DFT results

r²SCAN+rVV10 predicts that CaYbSi in F-43m, cubic has a B<sub>0</sub> of 42 GPa.

r2SCAN meta-GGA predicts that ZnRh<sub>2</sub>O<sub>4</sub> spinel has a D<sub>calc</sub> of 7.20 g/cm3, an energy relative to competing phases of -37 meV per atom and an E<sub>coh</sub> of 4.53 eV atom⁻¹.

r2SCAN meta-GGA gives La<sub>2</sub>W<sub>3</sub>O<sub>12</sub> in C2/c, monoclinic a MFP below which phonons contribute 50% of κ<sub>lat</sub> at 300 K (r²SCAN, BTE) of 18.9 nm and a proportion of heat-carrying phonon scattering due to four-phonon interactions in an r2SCAN BTE calculation at 300 K of 10.2 %.

Boltzmann equation in PET-MAD, on a structure that the potential relaxed and DFT didn't predicts that CdZnO<sub>2</sub> in P-4m2, tetragonal (temperature: 300) has a MLIP-BTE ⟨κ<sub>lat</sub>⟩ at 300 K of 19.49 W/m·K, a lattice thermal conductivity along the most conductive direction at 300 K from the Boltzmann transport equation with a machine-learned potential of 22.34 W/m·K, a lowest directional lattice thermal conductivity at 300 K from the Boltzmann transport equation with a machine-learning interatomic potential of 13.80 W/m·K, a max/min LTC anisotropy at 300 K (MLIP-BTE) of 1.62, an orientation-averaged phonon thermal conductivity at 300 K excluding phonon-isotope scattering (BTE with MLIP force constants) of 20.75 W/m·K and a mean relative phonon linewidth at 300 K (BTE, machine-learning potential) of 0.98 %.

r²SCAN+rVV10 gives arsenopyrite FeAsS a volume per atom of 14.1 Å^3/atom. In experiments on it, the volume is 14.62 Å³/atom (diffraction).

GGA-PBEsol predicts that Rb4O in Pbam has a minimum eigenvalue of the electron-phonon resistivity tensor ρ<sub>e</sub>-ph at 300 K of 7.73 μΩ·cm, a maximum-to-minimum directional resistivity ratio of 4.22, a resistivity due to phonon scattering at 77 K, calculated with Ziman's formula of 3.20 μΩ·cm, a phonon-limited temperature coefficient of resistivity α (300 K) of 0.348 % per K, a Drude transport lifetime τ<sub>tr</sub> at T = 300 K of 54.8 fs and a plasma frequency (PBEsol) of 2.42 eV.

GGA-PBEsol predicts that the samarium nickel silicide SmNi2Si2 in I4/mmm, no. 139 has a modulus of elasticity in shear of 76 GPa and an E of 193 GPa.

r²SCAN+rVV10 predicts that a (103)-oriented surface of Pt<sub>3</sub>Zn<sub>2</sub>Ga in P4/mmm, tetragonal has a surface energy γ of 1.50 J/m2.

r2SCAN meta-GGA predicts that YMg<sub>7</sub>Zr<sub>2</sub> in P-6m2, hexagonal has a D<sub>calc</sub> of 3.13 g/cm3, an energy relative to competing phases of 124 meV per atom, an E<sub>coh</sub> of 2.67 eV atom⁻¹ and a density of states at the Fermi energy of 0.62 per eV per atom.

HSE06 hybrid DFT gives Li<sub>2</sub>Te in P4/nmm, tetragonal a computed band gap E<sub>g</sub> of 2.67 eV.

r²SCAN+U gives K<sub>5</sub>Cu<sub>3</sub>O<sub>4</sub> in Cmc2<sub>1</sub>, orthorhombic a D<sub>calc</sub> of 2.99 g/cm3 and an energy relative to competing phases of 33 meV per atom.

r²SCAN+rVV10 gives orthorhombic ZnSnN<sub>2</sub> in Pna2<sub>1</sub>, orthorhombic a formation energy from the elements of -0.15 eV atom⁻¹.

HSE06 with spin-orbit coupling where it matters, at 300 K gives half-Heusler TaIrGe a conduction-band DOS effective mass from HSE06 of 0.64 m₀.

G0W0@r²SCAN (with r²SCAN's spin-orbit coupling added) gives MgGeTeO<sub>6</sub> in P312, trigonal a computed minimum direct band gap (G0W0+SOC) of 3.00 eV and a computed energy of the minimum direct gap above E<sub>g</sub> in G₀W₀ with SO coupling of 0.00 eV.

r2SCAN meta-GGA gives Hf2TaC2P in P63mc a volume per atom of 13.6 Å^3/atom.

r²SCAN, from the optical spectrum gives Mg<sub>4</sub>NbRh<sub>5</sub> in P4/m, tetragonal an intraband plasma frequency of 4.25 eV.